First-principles data

Cd3Pt4Ga (I4/mmm); PET-OMAD-S (machine-learned potential) (remark: without LO-TO splitting); highest optical phonon frequency at Γ 196 1/cm
BaMn2SbAs (I4mm); PET-OMat-S (machine-learned potential) (remark: not the ground state; without LO-TO splitting); highest optical phonon frequency at Γ 270 1/cm
YScGa2 (Amm2); DFT-PBEsol (remark: without LO-TO splitting); highest optical phonon frequency at Γ 223 1/cm
YScAl2N4 (P4/mmm); DFT-r2SCAN (remark: without LO-TO splitting); highest optical phonon frequency at Γ 692 1/cm
orthorhombic WO3 (Pbcn); CHGNet 0.3.0 (machine-learned potential) (remark: without LO-TO splitting); highest optical phonon frequency at Γ 1053 1/cm
delafossite CuAlO2 (R-3m), under uniaxial strain of -1% in the [0001] direction; DFT-PBEsol (remark: without LO-TO splitting); highest optical phonon frequency at Γ 770 1/cm; vs experiment: unstrained CuAlO2 (delafossite, R-3m): highest zone-centre phonon 767 cm⁻¹ (powder, Raman spectroscopy)
CuF3 (R-3c), biaxially strained by +2.4% in the (10-10) plane; DFT-PBEsol (remark: without LO-TO splitting); highest optical phonon frequency at Γ 553 1/cm
HfS2 (R-3m); vdW-DF2 (remark: without LO-TO splitting); highest optical phonon frequency at Γ 312 1/cm; vs experiment: HfS2 (1T, P-3m1): highest zone-centre phonon 337.4 cm⁻¹ (single crystal, 300 K, Raman scattering)
Rb3RhH6 (Fm-3m), -1.6% uniaxial strain along [110]; DFT-PBEsol (remark: without LO-TO splitting); highest optical phonon frequency at Γ 1945 1/cm
MoSbF6 (R-3); DFT-HSE06 (remark: doubtful: it relaxed to a cell whose proportions differ from the given one's by over 8%; without LO-TO splitting); highest optical phonon frequency at Γ 588 1/cm
La2Zn2PSbO2 (P4mm), -1.5% uniaxial strain along [100]; DFT-r2SCAN (remark: without LO-TO splitting); highest optical phonon frequency at Γ 430 1/cm
Li2HfBr6 (P-31m); PET-OMAD-S+D3(BJ) (machine-learned potential) (remark: without LO-TO splitting); highest optical phonon frequency at Γ 297 1/cm
Cu2ZnSiS2Se2 (C2); MACE-MPA-0 (machine-learned potential) (remark: without LO-TO splitting); highest optical phonon frequency at Γ 435 1/cm
Mn2CoZn (P4mm), under an applied pressure of 5 GPa; DFT-r2SCAN (remark: without LO-TO splitting); highest optical phonon frequency at Γ 268 1/cm
NbWMo2 (P4/mmm); DFT-PBEsol (remark: without LO-TO splitting); highest optical phonon frequency at Γ 273 1/cm
NbMo2Se2Te4 (P3m1), -4.5% (0001) biaxial strain, out-of-plane dimension fixed; r²SCAN+rVV10 (remark: without LO-TO splitting); highest optical phonon frequency at Γ 322 1/cm